First-principles data

crystal	space group	case	functional	remark	result	expt.
Ti4InC2S	P-6m2	-	GGA-PBEsol	-	lowest zone-center optical phonon frequency (negative if imaginary) 81.53 cm^-1; ρab (phonon-limited, 300 K) 13.80 μΩ cm; ρph(300 K) along c 32.13 μΩ cm; electron-phonon coupling strength λ 0.139; electronic MFP λe (T = 300 K) 14.58 nm	-
B2 Fe3 Mn1	Fmm2	-	r²SCAN	-	near-Fermi-level density of states (DOS, window half-width ≈ 0.4 eV) 0.517 states/eV per atom; spin polarisation in the vicinity of the Fermi level -21.35 %; largest on-site spin moment 2.729 μB	-
Bi1 Hg1 O1 S1	C2	-	AM05	doubtful: it includes the strain energy of another functional's geometry	formation energy per atom -0.60 eV/atom	-
PdPt2Pb2	R-3m	-	PET-OMat-S (machine-learned potential)	without LO-TO splitting	highest phonon wavenumber at q = 0 (without LO–TO splitting) 142 cm^-1	-
Ir1 La1 Si1	P4/nmm	-	PET-OMat-S (machine-learned potential)	-	C44 31.62 GPa; ν_VRH 0.211; longitudinal wave speed cL in a polycrystal 4.050 km/s; transverse acoustic velocity vT in polycrystalline form 2.450 km/s; ΘD (elastic) 289.3 K	Ir1 La1 Si1 (P213): Debye temperature 205 K (polycrystal, calorimetric, T^3 term of the low-temperature heat capacity)
Cd2 Hg1 S3	P6_3mc	-	GGA-PBEsol	without LO-TO splitting	highest phonon wavenumber at q = 0 (without LO–TO splitting) 292 cm^-1	-
low cristobalite (SiO2)	-	+2% biaxial strain parallel to (100)	PET-OMat-S (machine-learned potential)	doubtful	strain energy -1.628 meV/atom; ⟨σ∥⟩ (tension positive) 0.724 GPa	-
Al5 As4 Sb1	I-4	-	SCAN	-	direction-averaged hole mass mh (harmonic mean) 0.248 mₑ	-
TaV3Mo4	Pmmm	-	HISS	-	volume per atom 14.6 Å³ per atom	-
Co4 Zn1	I4/m	pressurized to 12 GPa	LDA	-	near-Fermi-level density of states (DOS, window half-width ≈ 0.2 eV) 1.279 states/eV per atom; spin polarisation in the vicinity of the Fermi level -63.89 %; largest on-site spin moment 1.355 μB	-
SiGe4C	P3m1	-	LDA	-	C33 229.9 GPa; C44 60.56 GPa; ν_VRH 0.229; empirical Vickers hardness estimate 9.576 GPa; longitudinal wave speed cL in a polycrystal 5.938 km/s; transverse acoustic velocity vT in polycrystalline form 3.521 km/s	-
Ca5 Se4 Te1	I4/m	-	PET-OMAD-S+D3(BJ) (machine-learned potential)	-	B0 52 GPa	-
Co1 Ni1 P1	P-62m	same cell size and shape as RhNiP	GGA-PBEsol	-	⟨dNN⟩ 2.238 Å; mean Co-site bond distance (CN = 11) 2.586 Å	-
Ir1 Pt1 Rh1 Ti1	Pmmm	+1.5% [100] uniaxial strain	GGA-PBEsol	-	lowest zone-center optical phonon frequency (negative if imaginary) 126.5 cm^-1	-
Cd1 Mg1 Te2	Pmn2_1	-	PET-OMat-S (machine-learned potential)	-	formation energy per atom -0.67 eV/atom	-
Sn1 Te2	P-3m1	-	SCAN+rVV10	doubtful: it relaxed to a cell whose proportions differ from the given one's by over 8%	volume per atom 30.4 Å³ per atom	-
Mg3 Ni2 Rh1	P4/mmm	-	PBEsol+DMFT	-	maximum PM-phase persistent d-shell moment 0.056 μB; highest instantaneous on-site magnetic moment of the d electrons 0.963 μB; quasiparticle mass enhancement factor m*/mb 1.212	-
Mg1 S2 Zn1	R3m	-3% biaxial strain parallel to (0001)	GGA-PBEsol	-	calculated electronic band gap 2.44 eV	-
As4 Ca2 Cs1 Rb3 Sr2	Fmm2	pressurized to 1.5 GPa	GGA-PBEsol	-	lowest zone-center optical phonon frequency (negative if imaginary) 35.38 cm^-1; ⟨ε∞⟩ 6.150; directionally averaged long-wavelength refractive index 2.480	-
Ag1 Cu3 Ni1	Imm2	+1.5% biaxial strain parallel to (001)	EAM (force field)	-	volume per atom 13.3 Å³ per atom	-
Bi4 S3 Sb2	P-3m1	+0.75% biaxial strain parallel to (0001)	HSE06+D3	-	cell parameter a 4.240 Å; length of lattice vector c 16.60 Å; ρ_calc 7.555 g/cm^3; ⟨dNN⟩ 2.890 Å; minimum distance from S to its nearest neighbors 2.745 Å; maximum first-shell bond length around sulfur 3.011 Å	-
L12 Co3Al	-	-	r²SCAN	-	total magnetic moment per atom 1.15 μB per atom	-
Cl1 F1 I1 Y1	R3m	-	HSE06+D3(BJ)	-	calculated electronic band gap 3.76 eV	-
Al2 Ga3 N2 Sb3	R3m	-	r²SCAN-L	-	calculated electronic band gap 0.00 eV	-